Computed values

AgAuS4SiZn (space group I-4) by PET-OMAD-S (machine-learned potential) => mean atomic volume 20 Å3/atom
Ir7Nb5 (space group Pmm2), at 12 GPa by PBEsol (remark: doubtful: the average over energy may be far from the value at the Fermi level itself, and can even change the other way) => DOS near EF (about ±0.4 eV) 0.774 states/eV per atom
GeNi (space group C2/m) by LDA => DOS near EF (about ±0.2 eV) 0.395 states/eV per atom, average electron speed at the Fermi level 5.607 10⁵ m/s
Co3Cu2Ni (space group P4mm), +1% biaxial strain in the (001) plane by EAM (force field) => E(ε) − E(0) 1.019 meV/atom, average in-plane stress (tensile positive) 1.419 GPa
La4O3 (space group I4/mmm) by r2SCAN => DOS near EF (about ±0.2 eV) 0.668 states/eV per atom
CoO3Sn (space group R-3) by rigid-ion Morse (force field) => mean atomic volume 11 Å3/atom
K2Se5 (space group C2/m) by LDA => formation energy per atom -0.7 eV/atom
AgBi2HgSr2 (space group P3m1), +1.5% biaxial strain in the (0001) plane, other dimensions held by PBEsol => DOS near EF (about ±0.4 eV) 0.324 states/eV per atom, E(ε) − E(0) 4.752 meV/atom, average in-plane stress (tensile positive) 1.538 GPa
AlKTe2 (space group P4_2/m), +1.5% biaxial strain in the (001) plane by SOGGA => mean atomic volume 47 Å3/atom
Bi2ClNdO4 (space group P4/mmm) by HSE06 => maximum local spin moment 2.827 μ_B
HfPt2S2Se4 (space group P3m1), -2.4% biaxial strain in the (0001) plane by HSE06+D3 => ε⊥ (normal to the (0001) plane) 3.565 %
GaNaTe2 (space group I4/mcm), on the lattice of InGaTe2 by PBEsol => K0 22 GPa
C2Ta (space group P6/mmm) by SCAN => mean atomic volume 9 Å3/atom
C8Si3TiW4 (space group P3m1) by r2SCAN => DOS near EF (about ±0.4 eV) 0.412 states/eV per atom
Au2Nb3 (space group I4/mmm) by HSE06 => DOS near EF (about ±0.2 eV) 0.490 states/eV per atom
Mo2Ta5 (space group R-3m) by WC => DOS near EF (about ±0.2 eV) 0.985 states/eV per atom
Br6ITl (space group R-3m) by WC => electron effective mass 0.33 m_e
Al4N3P (space group R3m) by WC => formation energy per atom -1.0 eV/atom
BaLaMnO4 (space group I4mm) by SCAN => net magnetization 0.6 μ_B/atom
Al3NiPtRh (space group P4mm), -1.2% uniaxial strain along [110] by r2SCAN => mean ε_trans 0.466 %
FeLuSi (space group Pnma) by PBEsol => DOS near EF (about ±0.4 eV) 0.985 states/eV per atom, G_VRH 66.82 GPa, E_VRH 173.0 GPa, Hill-averaged Poisson ratio 0.295, longitudinal acoustic velocity (polycrystalline average) 4.944 km/s, speed of sound (shear waves, polycrystal) 2.667 km/s
C14H12F12I2N2 (space group P-1) by PET-MAD-S 1.6+D3(BJ) (machine-learned potential) => mean atomic volume 12 Å3/atom; vs experiment: volume 12.08 Å³/atom (90 K, diffraction)
P2Pb3Se6 (space group P-3) by HSE06 => lattice parameter a 7.363 Å, c 6.761 Å, density 6.054 g/cm^3, avg. NN distance rNN 2.489 Å, shortest bond length from P to its first coordination sphere 2.265 Å, distance from P to its farthest first-shell neighbor 2.265 Å
Au2Br6Ru (space group R-3) by r2SCAN+rVV10 => mean atomic volume 25 Å3/atom